Experiment gives SrAl2O4 (P21) a formation enthalpy of -2325 kJ/mol (298 K, Barin's thermochemical tables). SrAl₂O₄ in No. 4 was studied in r2SCAN meta-GGA, where its E_form equals -3.32 eV atom⁻¹.

Within r2SCAN meta-GGA, BaSrPtHg in No. 216 is found to have an E_form of -0.62 eV atom⁻¹.

Within r2SCAN meta-GGA, Li2TeO4 in P-1 is found to have an E_form of -1.68 eV atom⁻¹.

MoCoNi₂ in No. 139 was studied in r2SCAN meta-GGA, where its E_form equals 0.05 eV atom⁻¹.

CaLuRh₂ in No. 225 was studied in r2SCAN meta-GGA, where its E_form equals -0.67 eV atom⁻¹.

InOCl in No. 129 was studied in HSE06+D3, where its E_form equals -1.37 eV atom⁻¹.

Ca₂SiS₄ in No. 227 was studied in r2SCAN meta-GGA, where its E_form equals -1.58 eV atom⁻¹.

CaAgSi in Imm2 was studied in r2SCAN meta-GGA, where its E_form equals -0.44 eV atom⁻¹.

Th3N2S2F2 in I4mm was studied in vdW-DF3-opt2, where its E_form equals -2.68 eV atom⁻¹.

Within r2SCAN+rVV10, Bi₂Pd₂Pt₇Te₆ in No. 8 is found to have an E_form of -0.32 eV atom⁻¹.

Within r2SCAN meta-GGA, ThPt6B2 in P6/mmm is found to have an E_form of -0.78 eV atom⁻¹.

Within r2SCAN meta-GGA, PaIr2B2C in I4/mmm is found to have an E_form of -0.66 eV atom⁻¹.

ZrTe₃ in No. 11 was studied in DFT (PBE), where its E_form equals -0.71 eV atom⁻¹.

La2GeI2 in P-3m1 was studied in vdW-DF-cx, where its E_form equals -1.28 eV atom⁻¹.

ordered CsPt₂Cd₀.₇₅Zn₀.₂₅ in No. 10 was studied in DFT (PBE), where its E_form equals -0.23 eV atom⁻¹.

TlCu₅Se₃ in No. 136 was studied in r2SCAN meta-GGA, where its E_form equals -0.20 eV atom⁻¹.

Within r2SCAN+rVV10, beta-BaZn₂As₂ in No. 139 is found to have an E_form of -0.82 eV atom⁻¹.

Within r2SCAN+rVV10, KPd3H in Pm-3m is found to have an E_form of 0.10 eV atom⁻¹.

Within DFT (PBE), BaMo₃P₃ in No. 176 is found to have an E_form of -0.56 eV atom⁻¹.

RuIrP in No. 62 was studied in DFT (PBEsol), where its E_form equals -0.35 eV atom⁻¹.

ScTaN₂ in No. 194 was studied in r2SCAN meta-GGA, where its E_form equals -1.87 eV atom⁻¹.

ScV₂Al₂₀ in No. 227 was studied in r2SCAN meta-GGA, where its E_form equals -0.18 eV atom⁻¹.

MoAl₅ in No. 167 was studied in r2SCAN meta-GGA, where its E_form equals -0.26 eV atom⁻¹.

Measurements on SnS2 (P-3m1) find a formation enthalpy of -167 kJ/mol, or -0.577 eV/atom (298 K). 2H-SnS₂ in No. 164 was studied in r2SCAN+rVV10, where its E_form equals -0.52 eV atom⁻¹.